First-principles data

| Formula | Space group | System | Functional | Remark | net magnetization [μB/atom] | experiment |
|---|---|---|---|---|---|---|
| CoSc3Zn2 (110) surface | P4/mmm | 4.5 Å film | r2SCAN meta-GGA | - | 0.1 | - |
| CoRhRu | I4mm | - | WC | doubtful | 0.3 | - |
| AgCePb (10-10) surface | P63mc | 8.4 Å film | DFT (PBEsol) | - | 0.3 | - |
| MnCoB2 | Pmc21 | - | HSE06 hybrid DFT | - | 1.0 | Co0.5Mn0.5B (alloy, Pnma): saturation moment per atom = 0.4245 μB (VSM) |
| EuKNaNbO5 (100) surface | P4/nmm | 8.5 Å film | HSEsol | - | 0.7 | - |
| GeSe3Ti | R-3 | sheet, 2 layers | DFT-LDA | - | 0.0 | - |
| CrF8Mn2Sr | Cmmm | - | HISS | not the ground state | 1.2 | - |
| Fe5Ir (100) surface | Cmmm | 6.1 Å film | HSE06 hybrid DFT | - | 2.7 | - |
| CrIrTiZn | F-43m | - | HSE06 hybrid DFT | - | 0.8 | - |
| CrSiTe3 | R-3 | sheet, 2 layers | rSCAN | - | 0.6 | - |
| Al4Fe3 | I4/mmm | - | DFT (PBEsol) | - | 0.4 | - |
| Al2Co5Pt | Amm2 | - | DFT (PBEsol) | - | 0.8 | - |
| Co3CuRu (11-20) surface | R3m | 7.6 Å film | BEEF-vdW | - | 1.1 | - |
| TiPd2Sn | - | (110) film, about 9 Å thick, with Fe for the outermost Pd | DFT (PBEsol) | doubtful | 0.2 | - |
| Co2AgCu | R-3m | (11-20) surface, 5.2 Å film | DFT (PBEsol) | - | 0.9 | - |
| YFeGe2 | R-3m | (11-20) surface, 4.0 Å film | HSE06 hybrid DFT | not the ground state | 0.7 | - |